First-principles data

compound	space group	case	theory	remark	result	experimental value
monoclinic HgMg2SeTe2	Cm	-	GGA-PBEsol	doubtful	hole mass (harmonic mean over directions) 0.595 m_e	-
trigonal ordered In0.5Ga0.25Al0.25P	P3m1	at p = 6 GPa	PBEsol+SOC	-	volume 21.2 Å³/atom	-
anatase TiO2	-	-	GGA-PBEsol	-	lowest optical phonon at the zone centre (negative if imaginary) 134.1 cm⁻¹; mean lattice thermal conductivity at 300 K 9.454 W/(m K); lattice thermal conductivity along the c axis at 300 K 6.481 W/(m K)	TiO2 (I41/amd): thermal conductivity = 4.3 W/(m K) (film, 345 nm, along c, 295 K, time-domain thermoreflectance); TiO2 (anatase, I41/amd): thermal conductivity = 5.7 W/(m K) (300 nm polycrystalline sputtered film, through-thickness, electrical conductivity below 3 S/m, pulsed light heating thermoreflectance)
orthorhombic ordered In0.75Al0.25As0.5Sb0.5	Pmm2	+2% [010] uniaxial strain	r2SCAN meta-GGA	-	lowest optical phonon at the zone centre (negative if imaginary) 38.48 cm⁻¹	-
orthorhombic In3Ta2HfTi6	Cmmm	-	GGA-PBEsol	-	theoretical band gap 0.00 eV	-
trigonal Bi2Mn2Eu	P-3m1	-	GGA-PBEsol	not the ground state	transverse speed of sound in a polycrystal 1.078 km/s; elastic Debye temperature 120.7 K	-
cubic Na3AsSe4	I-43m	-	r2SCAN meta-GGA	-	hole mass (harmonic mean over directions) 0.791 m_e	-
rhombohedral TaAgO3	R-3c	-	HSE06 hybrid DFT	doubtful: two programs disagree under PBEsol	lowest optical phonon at the zone centre (negative if imaginary) -38.75 cm⁻¹	-
monoclinic CoZr2Si2	C2/m	-2% [100] uniaxial strain	PET-OMat-S (machine-learned potential)	-	energy relative to the unstrained cell 4.346 meV/atom; uniaxial stress, positive in tension -4.431 GPa	-
CsSrI3	Cmcm	-	r2SCAN meta-GGA	-	lowest optical phonon at the zone centre (negative if imaginary) 26.83 cm⁻¹; mean electronic relative permittivity 3.132; long-wavelength refractive index (mean over directions) 1.770	-
monoclinic Rh5Zr	P2/m	-	HSE06 hybrid DFT	-	density of states within about 0.4 eV of the Fermi level 0.711 states/eV per atom	-
Al3NP2	Imm2	-	r2SCAN meta-GGA	-	formation energy -0.88 eV/atom	-
tetragonal Si5C3Ge2	I-4m2	(001) biaxial strain, ε∥ = +1.6%, ε⊥ = 0	GGA-PBEsol	without LO-TO splitting	highest zone-center phonon frequency 695 cm-1	-
monoclinic InNaRb2Br4	P2/m	-	rMS-RPBEl	-	volume 40.8 Å³/atom	-
rhombohedral CuGePTe	R3m	-	GGA-PBEsol	-	volume 22.9 Å³/atom	-
tetragonal GaAg2BS4	I-4	-	mBEEF	-	hole mass (harmonic mean over directions) 0.915 m_e	-